Calculated properties

With HSE, we obtain for the (100) surface of Ga4AlSb5 [I-4] (9.7 Å film) a theoretical band gap of 1.0 eV. Measurements on Al0.2Ga0.8Sb (alloy, F-43m) find a band gap of 0.94 eV (300 K, cast ingot, p-type 8.6e17 to 2.8e18 cm-3, optical).
With HSE, we obtain for a slab model of the (100) surface of B1 W1 (about 10 Å thick, with vanadium in place of the outermost tungsten) a theoretical band gap of 0.0 eV.
With DD-r2SCANH, we obtain for monoclinic Ca3 Hf2 N6 Sn1 [C2/m] a theoretical band gap of 2.3 eV.
Calculations on orthorhombic Cu2 O1(100) surface [Cmcm] (film thickness 3.7 Å) with HSE yield a theoretical band gap of 2.2 eV. Experiment gives bulk Cu2 O1 (Pn-3m) a band gap of 2.2 eV (direct).
Calculations on orthorhombic Ga1 Rh6 Sc5(001) surface [Immm] (film thickness 20.0 Å) with HSE yield a theoretical band gap of 0.0 eV.
Calculations on monoclinic Al2 Pt8 Rh1(001) surface [C2/m] (film thickness 5.9 Å) with HSE yield a theoretical band gap of 0.0 eV.
With sX-LDA, we obtain for the (111) surface of Rb2PdF6 [Fm-3m] (9.9 Å film) a theoretical band gap of 5.3 eV.
With HSE, we obtain for tetragonal Sn2 V1(101) surface [I4/mcm] (film thickness 6.2 Å) a theoretical band gap of 0.0 eV.
With HISS+SOC, we obtain for monoclinic Ba1 O3 Sn2(110) surface [C2/c] (film thickness 15.0 Å) a theoretical band gap of 1.8 eV.
With HSEsol, we obtain for cubic La1 O1(110) surface [I-43m] (film thickness 10.5 Å) a theoretical band gap of 0.0 eV. Measurements on bulk La1 O1 (NaCl type, Fm-3m) find a band gap of 0 eV (metallic, no gap).
Calculations on CuCdBi [F-43m] with BLYP yield a theoretical band gap of 0.0 eV.
Calculations on orthorhombic Ge2 Ni1 Pd1 [Pmn2_1] with HSE yield a theoretical band gap of 0.0 eV.
Calculations on rhombohedral As1 F6 K1(11-20) surface [R-3m] (film thickness 3.7 Å) with HSE yield a theoretical band gap of 8.6 eV.
Calculations on tetragonal Al2 Ge1 Ni2 Ta1 [I4/mmm] with HSEsol yield a theoretical band gap of 0.0 eV.
Calculations on tetragonal Fe2 O3 Se2 Sm2 [I4/mmm] with HSE (remark: doubtful) yield a theoretical band gap of 0.8 eV.
With GGA-PBEsol, we obtain for trigonal Ta2 W1(11-20) surface [P-3m1] (film thickness 9.1 Å) a theoretical band gap of 0.0 eV.
Calculations on monoclinic ordered TaAs0.5P0.5 [Cm] with r²SCAN yield a theoretical band gap of 0.0 eV.
With HSE, we obtain for the (101) surface of NbNi4Al5 [P4/mmm] (8.4 Å film) a theoretical band gap of 0.0 eV.
With GGA-PBEsol, we obtain for the (100) surface of SrScHfPt2 [I-4m2] (4.5 Å film) a theoretical band gap of 0.0 eV.
With r²SCAN, we obtain for the (100) surface of Y2Pt2Bi [P4/mbm] (7.9 Å film) a theoretical band gap of 0.0 eV.
Calculations on a (100) film of LaZn2GaAl (about 10 Å thick ({100} on the underlying tetragonal axes), with Pb for the outermost Al) with HSE yield a theoretical band gap of 0.0 eV.
Calculations on a (10-10) film of ZrAuIn (about 12 Å thick (on the ordered crystal's own axes), with Ag for the outermost Au) with HSE yield a theoretical band gap of 0.0 eV.
With HSE, we obtain for monoclinic In3 S1 Se5 Y3 [Cm] a theoretical band gap of 1.0 eV.
With GGA-PBEsol, we obtain for hexagonal Al1 B4 Mg1(11-20) surface [P6/mmm] (film thickness 6.1 Å) a theoretical band gap of 0.0 eV. Experiment gives bulk Al1 B4 Mg1 (phase not stated) a band gap of 0 eV (a metal, no gap).
Calculations on Ba3Zn11 [Immm] with HSE yield a theoretical band gap of 0.0 eV.
With HSE, we obtain for PuTe2 [P4/nmm] a theoretical band gap of 0.0 eV.
Calculations on trigonal Cu1 In1 Pd2(11-20) surface [P3m1] (film thickness 7.3 Å) with HSE yield a theoretical band gap of 0.0 eV.
With LDA, we obtain for SrCa2V2O8 [C2/m] a theoretical band gap of 3.4 eV.
With HISS, we obtain for the (100) surface of LaAu2Ag2 [I4/mmm] (6.0 Å film) a theoretical band gap of 0.0 eV.
Calculations on trigonal Cr1 Rb1 Se2(11-20) surface [P-3m1] (film thickness 7.6 Å) with GW (G0W0@r2SCAN) yield a theoretical band gap of 1.7 eV.
Calculations on a slab model of the (100) surface of N2 Sr1 Ti1 (about 10 Å thick, with zirconium in place of the outermost titanium) with HSE yield a theoretical band gap of 2.1 eV.
Calculations on tetragonal ordered In0.2Al0.8N(100) surface [I-4] (film thickness 3.5 Å) with HSE yield a theoretical band gap of 1.4 eV. In the lab, In0.2Al0.8N (alloy, P63mc) shows a band gap of 4.44 eV (film, in the basal plane, 300 K, spectroscopic ellipsometry).